Computed values

Task: estimate the rVV10 result for BiSbSe3 in Pmn21 (remark: without LO-TO splitting).
Answer: maximum zone-center phonon frequency (no LO-TO splitting) 191 1/cm

Q: What does r2SCAN meta-GGA give for Cs2BaZn2Se4 in C2/m (remark: doubtful)?
A: The harmonic mean of the directional hole effective masses is 1.017 m_0.

Task: estimate the r2SCAN meta-GGA result for CrB-type VB in Cmcm (-1.6% strain applied along the [010] axis).
Answer: unit-cell parameter a 3.041 angstrom, b-axis lattice constant 7.877 angstrom, length of lattice vector c 2.961 angstrom, density 5.784 g cm⁻³, ⟨dNN⟩ 2.004 angstrom and shortest V–X distance (X in the first shell) 2.223 angstrom
In the lab, VB (Cmcm) shows a = 3.062, b = 8.05, c = 2.973 Å (295 K, diffraction, on the paper's own axes). In the lab, unstrained VB (CrB type, Cmcm) shows a density of 5.44 g/cm³ (pycnometry).

Q: What does DFT (PBEsol) give for RhTa in Pmma (remark: without LO-TO splitting)?
A: The maximum zone-center phonon frequency (no LO-TO splitting) is 201 1/cm.